Simulation summary

* Na2HfTeO6 (R-3): CAM-B3LYP+SOC computed Eg^dir 8.394 eV, Voigt–Reuss–Hill shear modulus 87.78 GPa, VRH-averaged elastic modulus E 221.2 GPa, elastic stiffness coefficient c11 294.9 GPa, elastic stiffness coefficient c12 77.94 GPa, elastic stiffness coefficient c13 94.66 GPa
* CdHgBe5S7 (R3m): hybrid DFT (HSE06) computed Eg^dir 2.264 eV
* ordered Ga0.75Al0.25P (Pmm2): SCAN0 computed Eg^dir 3.119 eV
* ScInPbCl6 (P312), on the lattice of ScInPbBr6: DFT (LDA) computed Eg^dir 3.094 eV
* stannite CZGeS: vdW-DF-cx computed Eg^dir 0.398 eV; vs experiment: band gap 2.25 eV (stannite, 300 K, direct)
* Lu2InBiO6 (R3): DFT-PBEsol computed Eg^dir 2.570 eV
* BaCu2GeS4 (P3121), +0.8% biaxial strain in the (0001) plane: hybrid DFT (HSE06) computed Eg^dir 2.381 eV; vs experiment: unstrained BaCu2GeS4 (P3121): band gap 2.47 eV (powder)
* AgZn2AlS4 (I-42m): optB88-vdW computed Eg^dir 1.853 eV
* K2NaInF6 (I4/m), on the lattice of Rb2NaInF6: hybrid DFT (HSE06) computed Eg^dir 7.507 eV
* ordered Sn0.2Ge0.1Si0.7 (R3m): hybrid DFT (HSE06) computed Eg^dir 0.784 eV, hole effective mass (harmonic mean over directions) 0.176 m_0
* InBN2 (P-4m2), +3% uniaxial strain along [001], other dimensions held: DD-RSH-CAM computed Eg^dir 1.540 eV
* MgPb3O4 (P-43m): SCAN computed Eg^dir 1.549 eV